Experimentally, Y2SiO5 (C2/c) has a = 14.406, b = 6.728, c = 10.421 Å (diffraction, on the paper's own axes). At the PBE level, X2-yttrium oxyorthosilicate shows a lattice parameter a of 14.510 Å, a length of lattice vector b of 6.814 Å, a c-axis lattice parameter of 10.520 Å and an angle β between lattice vectors a and c of 122.09 °.

At the r2SCAN level, cubic double perovskite strontium aluminum niobate (remark: of the electrons alone, at long wavelengths) shows an optical index n of 2.05.

In experiments on CaTe (Fm-3m), a = 6.34 Å (rock-salt, 298 K). At the PBE0 level, NaCl-type calcium monotelluride shows a lattice parameter a of 6.381 Å.

Experimentally, BaCuB2O5 (C2) has a = 6.485, b = 9.165, c = 3.971 Å (on the paper's own axes). According to B3LYP, BaCuB<sub>2</sub>O<sub>5</sub> (space group C2) has a lattice parameter a of 6.513 Å, a length of lattice vector b of 9.264 Å, a c-axis lattice parameter of 4.128 Å and an angle β between lattice vectors a and c of 96.38 °.

Experiment gives KNiF3 (Pm-3m) a shear modulus of 45.6 GPa (perovskite, 298 K, Hill average of measured single-crystal constants, ultrasonic pulse) and a Poisson's ratio of 0.273 (cubic perovskite, 298 K, Hill average of measured single-crystal elastic constants, ultrasonic pulse). At the r2SCAN+U level, perovskite potassium trifluoronickelate (space group Pm-3m) shows an orientation-averaged shear modulus G of 46.1 GPa, an effective isotropic Young modulus Y of 117 GPa, an aggregate Poisson's ratio of 0.272, an elastic tensor component C<sub>11</sub> of 165 GPa, an elastic tensor component C<sub>12</sub> of 46.3 GPa and an elastic tensor component C<sub>13</sub> of 46.3 GPa.

When CsCdAuS2 (phase not stated) is measured, the band gap is 3.0 eV. At the G0W0 from PBE level, CsCdAuS<sub>2</sub> (space group Cmme) (lattice parameters and atomic positions from r2SCAN+rVV10) shows a calculated band gap E<sub>g</sub> of 3.5 eV.

When BeO (P63mc) is measured, the electronic permittivity is 3 (alpha, 300 K, approximate). According to r2SCAN+D3, wurtzite BeO (space group P63mc) has a high-frequency dielectric constant of 2.95.

According to optB88-vdW, aluminium tungstate (space group Pbcn) has a lattice parameter a of 12.609 Å, a length of lattice vector b of 9.124 Å and a c-axis lattice parameter of 9.198 Å.